* EuB2O3F2 (space group P31m): DFT-r2SCAN computed minimum direct energy gap 2.60 eV
* lead selenide (PbSe) (space group R3m): DFT-HSE06 computed minimum direct energy gap 1.38 eV; vs observed: PbSe (rocksalt, Fm-3m): smallest direct gap = 0.29 eV (300 K, direct)
* Rb2TaCl6 (space group I4/mmm): r2SCAN+rVV10 computed minimum direct energy gap 0.39 eV
* LiBi3O4I2 (space group Amm2): DFT-HSE06 computed minimum direct energy gap 3.24 eV
* Ge2SiO6 (space group C2): DFT-HSE06 computed minimum direct energy gap 6.18 eV
* (CO2)(Br2) (space group P21/c): r2SCAN+rVV10 computed minimum direct energy gap 2.31 eV
* Y3O3(BO3) (space group R3c): DFT-HSE06 computed minimum direct energy gap 4.68 eV, theoretical density 4.51 g/cc
* sodium bismuth titanium oxide (NaBiTi2O6) (space group R-3): DFT-r2SCAN computed minimum direct energy gap 3.75 eV; vs observed: Bi0.5Na0.5TiO3 (rhombohedral perovskite, R3c): band gap = 3.3 eV
* FeSiO2(OH)2 (space group Pm): r2SCAN+U computed minimum direct energy gap 3.18 eV
* CuPS3 (space group C2221): HSEsol computed minimum direct energy gap 2.43 eV, theoretical density 3.26 g/cc, decomposition energy (negative if stable) -6 meV/atom; vs observed: CuPS3 (P42/mnm): band gap = 2.2 eV (298 K, UV-vis diffuse reflectance)
* barium strontium vanadium oxide (Ba2SrV2O8) (space group R3m): DFT-HSE06 computed minimum direct energy gap 5.51 eV
* NaScGe2O6 (space group C2/c): DFT-r2SCAN computed minimum direct energy gap 4.54 eV
* perovskite NdCrO3: DFT-HSE06 (remark: 4f levels left out) computed minimum direct energy gap 4.47 eV; vs observed: optical gap = 3.1 eV (at room temperature, from a Tauc plot of absorption, on a polycrystal)
* NaLiInGaTe4 (space group I-4): r2SCAN+rVV10 computed minimum direct energy gap 1.91 eV
* lithium cadmium hafnium sulfide (Li2CdHfS4) (space group Pmn21): DFT-HSE06 computed minimum direct energy gap 3.94 eV, theoretical density 3.88 g/cc, decomposition energy (negative if stable) 101 meV/atom
* Fe(OH)2F (space group C2): DFT-HSE06 computed minimum direct energy gap 4.24 eV